## tetragonal lead zirconium ruthenium oxide Pb2ZrRuO6 in P4/mmm
PBEsol results
mean atomic volume: 13.2 Å^3/atom

## monoclinic gold tin sulfide Au2SnS3 in Cc
PBE results
mean atomic volume: 33.0 Å^3/atom

## orthorhombic niobium silicide NbSi in Cmmm
PET-OMat-S (machine-learned potential) results
mean atomic volume: 16.0 Å^3/atom

## orthorhombic CN2Ta3 in Imm2, under biaxial strain of +3% in the (001) plane
revPBE results
mean atomic volume: 12.4 Å^3/atom

## orthorhombic O6Si2Zr in C222, under biaxial strain of +2.4% in the (001) plane
PBE results
mean atomic volume: 17.7 Å^3/atom

## rhombohedral indium gallium aluminum oxide In2GaAlO6 in R3, under biaxial strain of -1.5% in the (0001) plane
PBEsol results
mean atomic volume: 10.5 Å^3/atom

## orthorhombic indium gallium antimonide In2GaSb3 in Imm2
MACE-MPA-0 (machine-learned potential) results
mean atomic volume: 33.9 Å^3/atom

## orthorhombic BBr4Na in Cmcm
PBE+D3(BJ) results
remark: doubtful: it relaxed to a cell whose proportions differ from the given one's by over 8%
mean atomic volume: 28.5 Å^3/atom

## trigonal magnesium zinc oxide MgZnO2 in P3m1
PBE results
mean atomic volume: 12.3 Å^3/atom

## tetragonal yttrium scandium indium nitride YSc2InN4 in P4/mmm
LDA results
mean atomic volume: 12.1 Å^3/atom

## beta-MnO2 in P42/mnm
CHGNet 0.3.0 (machine-learned potential) results
remark: not the ground state
mean atomic volume: 9.8 Å^3/atom
experiment: volume = 9.25 Å³/atom (diffraction)

## rhombohedral Bi3SbTe6 in R3m
GFN1-xTB (tight binding) results
mean atomic volume: 30.2 Å^3/atom